According to GFN1-xTB (tight binding), rhombohedral BN (+1.5% biaxial strain parallel to (0001)) has a calculated lowest direct band-gap energy E_dir of 3.928 eV. As measured, BN (hexagonal (layered), P63/mmc) has a smallest direct gap of 6.42 eV (film, 300 K, photocurrent excitation spectroscopy).
According to HSE06 hybrid DFT, TaKO3 (space group Pm-3m) (uniaxial strain ∥ [111]: -2%) has a calculated E_gap of 3.46 eV. Experiment gives TaKO3 (Pm-3m) a band gap of 3.5 eV (n-type).